DFT results

| Compound | Space group | System | Functional | Result | experiment |
|---|---|---|---|---|---|
| ordered HgS0.5Te0.5 | #160 | - | DFT (LDA) | volume 29 Å³ per atom | - |
| D022 VAl3 | - | - | PET-OMat-S (machine-learned potential) | ΔHf -0.3 eV atom⁻¹ | formation enthalpy -111 kJ/mol (at 298 K, by calorimetry) |
| BiSbSe3 | R3m | sheet, 3 layers | PBE+D3(BJ) | nearest-neighbor distance averaged over all atoms 2.860 Å; vertical distance between the top and bottom atoms 25.88 Å; mean interlayer spacing ⟨d⟩ 9.468 Å | - |
| ordered MgSn0.5Si0.5N2 | #82 | substitutional Ga impurity at the Si site, under +3% of biaxial strain in the (001) plane, 1 in 4 | DFT (PBEsol) | a-axis lattice constant 4.852 Å; c-axis length 8.525 Å; ⟨d⟩ from the doped site to its 4 NNs 1.941 Å; relative variation of the volume per atom 1.491 % | - |
| W3MoSi8 | Cmmm | - | DFT (PBEsol) | B0 230 GPa | - |
| hexagonal CdSe | - | substitutional Bi impurity at the Se site, 1 in 18 | revPBE+D3(BJ) | net μ_spin per cell 0.995 Bohr magnetons; largest on-site spin moment 0.452 Bohr magnetons | - |
| CoFe | - | (110) film, about 10 Å thick | DFT (PBE) | density of states N(E) averaged over approximately EF ± 0.2 eV 0.657 states/eV per atom; spin polarization ratio near the Fermi energy -55.24 %; largest on-site spin moment 2.845 Bohr magnetons | - |
| Cu3Sn | #194 | (0001) facet, 8.6 Å film | PET-OMat-S (machine-learned potential) | surface energy 1.0 J/m² | - |